formula  space group  system  method  remark  result  experimental value
CoPt2Al4  P2/m  -  PET-OMat-S (machine-learned potential)  -  bulk modulus 151 GPa  -
tetragonal TaSiC2  No. 115  substitutional Zr impurity at the Ta site, 1 in every 8 substituted  PET-OMAD-S (machine-learned potential)  -  substitution energy E_sub -0.5 eV  -
tetragonal Y5Te  No. 123  (110) face, 5.4 Å thick film  PET-OMat-S (machine-learned potential)  -  surface energy per unit area 0.7 J m-2  -
Mn2ReCdGe2  Cccm  -  DFT (PBEsol)  -  E_form 0.2 eV atom⁻¹  -
tetragonal ZnSb2  No. 96  (001) face, 10.5 Å thick film  HSE06 hybrid DFT  -  computed band gap Eg 1.4 eV  -
orthorhombic Zr3CAs  No. 63  (110) face, 6.6 Å thick film  r2SCAN meta-GGA  -  WF 3.3 eV  -
Sc3Cu2Zn  P-3m1  neutral Cu vacancy (site 3 of 3), 36-atom cell, from the pure elements  r2SCAN meta-GGA  -  formation energy E_f 1.4 eV  -
RuCo2Ni  P3m1  neutral Ru-on-Co antisite (next to 9 Co and 3 Ru), 36-atom cell, from the pure elements  PET-OMat-S (machine-learned potential)  -  formation energy E_f 0.2 eV  -
tetragonal Fe5Co4Pd  No. 83  (110) face, 9.0 Å thick film  r2SCAN+rVV10  -  net magnetic moment μ 2.3 μB per atom  -
tetragonal Ba2ScTaO6  No. 123  neutral Sc on the Ta site, supercell size: 40 atoms  HISS  -  computed largest energy gap near the Fermi level 4.510 eV; computed E_LUMO − E_HOMO 0.449 eV; net spin magnetisation per cell 2 μB; maximum site-projected spin moment 0.250 μB  undoped Ba2ScTaO6 (Fm-3m): band gap 4.66 eV (powder, diffuse reflectance)
orthorhombic CdZn3S4  No. 31  (100) face, 9.6 Å thick film  PBEsol+U  doubtful: it includes the strain energy of another functional's geometry  surface energy per unit area 0.5 J m-2  -
rhombohedral La3Fe2Sb3O14  No. 166  -  r2SCAN meta-GGA  -  ρ 6.409 g/cm³; mean nearest-neighbour distance 2.039 angstrom; a-axis length 7.538 angstrom; c-axis lattice parameter 17.65 angstrom; average distance between Fe and its 2 nearest neighbours 2.046 angstrom  -
Cd5ZnS4Se2  Pmm2  neutral S vacancy (site 2 of 3), 24-atom cell  r2SCAN meta-GGA  -  average nearest-neighbor outward relaxation at the defect site -0.288 angstrom; maximum atomic displacement in the host lattice 0.550 angstrom  -
monoclinic Cu4Ga3AlO8  No. 10  substitutional Ag impurity at the Cu site (site 1 of 2), 1 in every 8 substituted  r2SCAN+rVV10+SOC  doubtful: it includes the strain energy of another functional's geometry  substitution energy E_sub 0.6 eV  -
orthorhombic Sc2Ru3Al  No. 65  (100) face, 10.8 Å thick film  DFT (PBEsol)  -  surface energy per unit area 2.2 J m-2  -
orthorhombic Si4Ge3Sn  No. 38  neutral Si vacancy (next to 4 Si), 32-atom supercell, elemental reference states  PET-MAD-S 1.6 (machine-learned potential)  -  formation energy E_f 1.8 eV  -